Calculated properties

HSE03 predicts that omega-phase Nb has a lowest ω_opt(Γ) (< 0 if imaginary) of -164.3 cm^-1.
DFT-LDA predicts that CsBiSeTe (space group R3m) has an E_form of -0.71 eV/atom.
r2SCAN meta-GGA predicts that orthorhombic Sr2Al3 (space group Fdd2, orthorhombic) (in the Ca2Al3 lattice) has an average DOS within approximately ±0.2 eV of the Fermi level of 0.544 states/eV per atom.
HSE06 hybrid DFT predicts that Au2In (space group Cmcm) has an average DOS within approximately ±0.2 eV of the Fermi level of 0.252 states/eV per atom.
DFT (PBEsol) predicts that rhombohedral NaGeAs (space group R3m, rhombohedral) (remark: without LO-TO splitting) has a highest optical phonon frequency at Γ of 270 cm^-1.
HISS gives orthorhombic W3Pt6CoCu2 (space group Cmmm, orthorhombic) a volume of 14.3 Å³/atom.
DFT (PBEsol) gives orthorhombic AlB2PAs2 (space group Imm2, orthorhombic) (+1% strain applied along the [010] axis) a lattice parameter along the a axis of 3.506 Å, a lattice parameter b of 10.63 Å, a unit-cell edge length c of 5.071 Å, a calculated density of 4.029 g cm⁻³, an avg. NN distance rNN of 2.076 Å and a minimum distance from Al to its nearest neighbors of 2.311 Å.
DFT (PBEsol) gives orthorhombic CsRb3TeSe (space group I212121, orthorhombic) a harmonic mean of the directional hole effective masses of 1.966 mₑ, an isotropic shear modulus μ (Hill approximation) of 5.63 GPa, a Hill-averaged Young's modulus of 14.83 GPa, a highest zone-center phonon frequency of the computed cell of 96.18 cm^-1, a mixing energy relative to CsRb3Te2 and CsRb3Se2 in the P-4m2 structure of 5.455 meV atom⁻¹ and a Hill-averaged Poisson ratio of 0.317.
r2SCAN meta-GGA gives monoclinic CaZn2PBr3 (space group Pm, monoclinic) an ε(0) of 10.0.
SevenNet-l3i5 (machine-learned potential) predicts that monoclinic SnPbZn2SeTe3 (space group Pm, monoclinic) has a lowest ω_opt(Γ) (< 0 if imaginary) of 29.39 cm^-1.
MACE-MPA-0 (machine-learned potential) predicts that orthorhombic AuPdSn (space group Imm2, orthorhombic) has an E_form of -0.23 eV/atom.
HSE12+SOC predicts that orthorhombic Ag2HgPbS2Te2 (space group Fmm2, orthorhombic) has a volume of 29.7 Å³/atom.
r2SCAN meta-GGA predicts that La2InGa3Al4 (space group Amm2) has an incompressibility of 73 GPa.
r2SCAN meta-GGA predicts that monoclinic In3YSb2S6 (space group Cm, monoclinic) (remark: without LO-TO splitting) has a highest optical phonon frequency at Γ of 269 cm^-1.
rVV10 gives monoclinic Ge4F4I3Br (space group Cm, monoclinic) (remark: without LO-TO splitting) a highest optical phonon frequency at Γ of 425 cm^-1.
BEEF-vdW predicts that triclinic Li2InAlSeS3 (space group P1, triclinic) ((001) plane strained biaxially by +1.6%) has a strain energy Es of 1.403 meV atom⁻¹ and an average in-plane stress (tensile positive) of 0.644 GPa.
GAM predicts that tetragonal Ir2PdSi2 (space group P4/mbm, tetragonal) has an average DOS within approximately ±0.2 eV of the Fermi level of 0.348 states/eV per atom.
PET-MAD-S 1.6 (machine-learned potential) predicts that CsLiI2 (space group P4/nmm) has an incompressibility of 11 GPa.
DFT-LDA predicts that tetragonal W4Rh (space group I4/m, tetragonal) (in the W4Ag lattice) has an average DOS within approximately ±0.2 eV of the Fermi level of 1.058 states/eV per atom.
r²SCAN+D3(BJ)-ATM predicts that YAg2GaS4 (space group I-4) has an E_form of -1.05 eV/atom.
PET-OMat-S (machine-learned potential) predicts that ZnSiN2 (space group R-3m) (remark: without LO-TO splitting) has a highest optical phonon frequency at Γ of 710 cm^-1.
WC gives monoclinic Na2TiCrTe4 (space group P2/m, monoclinic) a near-EF spin polarization of 99.25 % and a largest local spin magnetic moment μ_spin of 3.568 Bohr magnetons.
r²SCAN+rVV10 gives fct FePt (+3% strain applied along the [100] axis) a volume of 14.0 Å³/atom. Experimentally, unstrained FePt (P4/mmm) has a volume of 13.70 Å³/atom (diffraction).
DFT (PBEsol) gives KAlTe2 (space group I4/mcm) (remark: without LO-TO splitting) a highest optical phonon frequency at Γ of 337 cm^-1.